r²SCAN+rVV10 gives Cs2Ge15Ni33 in P-3m1, trigonal a volume per atom of 13.3 Å³ per atom.
r2SCAN predicts that Os4PbSb12 in Im-3, cubic has a volume per atom of 24.4 Å³ per atom.
r2SCAN predicts that Y2AlGeSi in Imm2 has a volume per atom of 20.9 Å³ per atom.
In experiments on LiAlO2 (P41212), the volume is 10.52 Å³/atom (diffraction). r2SCAN gives LiAlO2 in Pna21 a volume per atom of 10.1 Å³ per atom.
r²SCAN+rVV10 gives Ac5BaS3Sb2Te in P4/mmm, tetragonal (no spin) a volume per atom of 34.0 Å³ per atom.
r²SCAN+U predicts that Ba2Fe2O5 in P2_1, monoclinic has a volume per atom of 15.2 Å³ per atom.
HSE06+D3 predicts that ClCuSeZn in Pmmn, orthorhombic has a volume per atom of 20.3 Å³ per atom.
r2SCAN gives Mn2Os3Si in Cmcm, orthorhombic a volume per atom of 13.1 Å³ per atom.
Experimentally, O3Y2 (Ia-3) has a volume of 14.89 Å³/atom (diffraction). r2SCAN predicts that cubic O3Y2 in Ia-3, cubic (no spin) has a volume per atom of 14.9 Å³ per atom.
r2SCAN gives Li2SrRuSi in P4/nmm a volume per atom of 22.6 Å³ per atom.
r2SCAN predicts that BeNi3Si2 in Pnma, orthorhombic has a volume per atom of 10.9 Å³ per atom.
r²SCAN+U predicts that BiNiO3 in R3c, rhombohedral has a volume per atom of 11.6 Å³ per atom.